First-principles data

When Cu2SnS3 [#9] (uniaxial strain ε = +1% along [001]) is calculated with HISS, the atomic volume is 20.2 Å³/atom. As measured, unstrained Cu2SnS3 (Cc) has a volume of 20.11 Å³/atom (diffraction).

When D022 VAl3 ((110) biaxial strain, ε = +1%) is calculated with DFT-HSE06, the frequency of the lowest Γ-point optical mode (negative values denote imaginary frequencies) is 220.1 cm-1.

We ran PET-OMAD-S (machine-learned potential) on ordered In0.5Ga0.5S [#31] and found that its polycrystalline shear modulus in the Voigt-Reuss-Hill approximation is 21.44 GPa, its VRH-averaged elastic modulus E is 52.15 GPa, its ν_VRH is 0.216, its isotropic aggregate VP is 3.499 km s⁻¹, its S-wave velocity of the polycrystalline material is 2.106 km s⁻¹ and its elastic-constant Debye temperature TD is 250.0 K.

We ran DFT-r2SCAN on Ru2GaP [#123] and found that its density is 9.761 g cm⁻³, its mean nearest-neighbour distance is 2.528 Å, its cell parameter a is 2.926 Å, its c is 6.016 Å and its ⟨dNN⟩ (Ga site, 14-fold coordination) is 2.765 Å.